CuAu-ordered InGaSb2 in No. 115 / GGA-PBE / lattice parameter a 4.540 Å / cell parameter along the c axis 6.443 Å / density 5.353 g/cm^3 / average distance from each atom to its closest neighbor 2.754 Å / mean separation ⟨d⟩ between indium and its 4 closest neighbors 2.847 Å
CoNiAl2 in P4/mmm / GGA-PBEsol / formation energy from the elements -0.64 eV/atom
zinc-blende AlAs in F-43m / DFT-LDA / volume per atom 22.3 Å^3/atom [expt.: volume = 22.67 Å³/atom (diffraction)]
LaRhAs in No. 109 / vdW-DF2 / volume per atom 24.5 Å^3/atom [expt.: volume = 21.84 Å³/atom (diffraction)]
YScO3 in P-3m1, 2 + 2 superlattice / GGA-PBE / hole effective mass (harmonic mean over directions) 1.170 m₀
4H hexagonal Ag / GGA-PBE / N(E) within ~0.4 eV of EF 0.268 states/eV per atom
InGaS2, sheet, two layers, turned 180°, S over S / HSE06+D3(BJ) (remark: doubtful) / E_vac − E_VBM 6.34 eV
YNbO4 in P21 / MACE-MPA-0 (machine-learned potential) / volume per atom 12.5 Å^3/atom [expt.: YNbO4 (C2/c): volume = 12.22 Å³/atom (diffraction)]
ZrCl, sheet, two layers, turned 180°, Cl over Cl / PBE+D3(BJ) / work function 3.84 eV
Tl2O, two-dimensional crystal / r2SCAN meta-GGA / E_vac − E_VBM 5.01 eV
TiVO4 in No. 30 / HSEsol / largest atomic spin magnetic moment 0.994 Bohr magnetons
TaNbSi2C4 in No. 156, 1 + 1 superlattice / revTPSS (remark: doubtful: it includes the strain energy of another functional's geometry) / formation energy from the elements 0.05 eV/atom
Hf2TiSnC2O2 in Pm, 1 + 1 superlattice / r2SCAN meta-GGA / mean separation ⟨d⟩ between titanium and its 6 closest neighbors 2.375 Å / mean separation ⟨d⟩ between tin and its 6 closest neighbors 2.719 Å
CdBr2, two-dimensional crystal, two layers, turned 180°, Br over a deeper Br / HSEsol / calculated VBM–CBM gap 4.21 eV
PbI2, two-dimensional crystal / HSE03 / E_vac − E_VBM 6.77 eV
2H-CuScO2 / DFT-LDA (remark: doubtful: it includes the strain energy of another functional's geometry) / formation energy from the elements -2.63 eV/atom
MoSeTe, two-dimensional crystal, two layers, turned 180°, Te over Se / r2SCAN meta-GGA (remark: doubtful) / E_vac − E_VBM 5.72 eV
CoNiAsP in No. 156, 1 + 1 superlattice / SevenNet-0 (machine-learned potential) / formation energy from the elements -0.42 eV/atom
Mn2SbAs in No. 187, 1 + 1 superlattice / r2SCAN meta-GGA / total magnetic moment per atom 1.58 Bohr magnetons per atom
WS2 in No. 194 / GFN1-xTB (tight binding) (remark: doubtful) / electron band mass 0.87 m₀
MoSSe, two-dimensional crystal, two layers, parallel, S over Mo / PBE+D3(BJ) / lattice parameter a 3.215 Å / average distance from each atom to its closest neighbor 2.446 Å / out-of-plane distance between the outermost atoms 9.403 Å / interlayer separation d (center to center) 6.160 Å
InTe, two-dimensional crystal, two layers, turned 180°, Te over Te / PBE+D3 / E_vac − E_VBM 5.18 eV
Mg3AsP in No. 156, 1 + 1 superlattice / WC / volume per atom 20.2 Å^3/atom
WTe2, two-dimensional crystal / rev-vdW-DF2 / formation energy from the elements 0.02 eV/atom
AgAu in No. 123, 3 + 3 superlattice / EAM (force field) / volume per atom 17.0 Å^3/atom
Cd3STeSe in Pmm2, 1 + 1 superlattice / GGA-PBEsol / hole effective mass (harmonic mean over directions) 0.143 m₀
VCrS4 in No. 17, 2 + 2 superlattice / MACE-MPA-0 (machine-learned potential) / volume per atom 24.0 Å^3/atom
antiperovskite Li3OBr in Pm-3m / r2SCAN meta-GGA / volume per atom 12.4 Å^3/atom [expt.: volume = 13.35 Å³/atom (diffraction)]
MoTe2, two-dimensional crystal, two layers, parallel, Te over Te / DFT-LDA / EA 4.03 eV
GaS, two-dimensional crystal, two layers, parallel, S over S / PBE+D3 / E_vac − E_VBM 5.88 eV
CdInAlS4, two-dimensional crystal, two layers, turned 180°, S over S / PBE+D3(BJ) / bilayer binding energy 0.172 J m-2
PdPtGeSi in Pm, 1 + 1 superlattice / GGA-PBE / mean separation ⟨d⟩ between palladium and its 6 closest neighbors 2.573 Å / mean separation ⟨d⟩ between platinum and its 6 closest neighbors 2.570 Å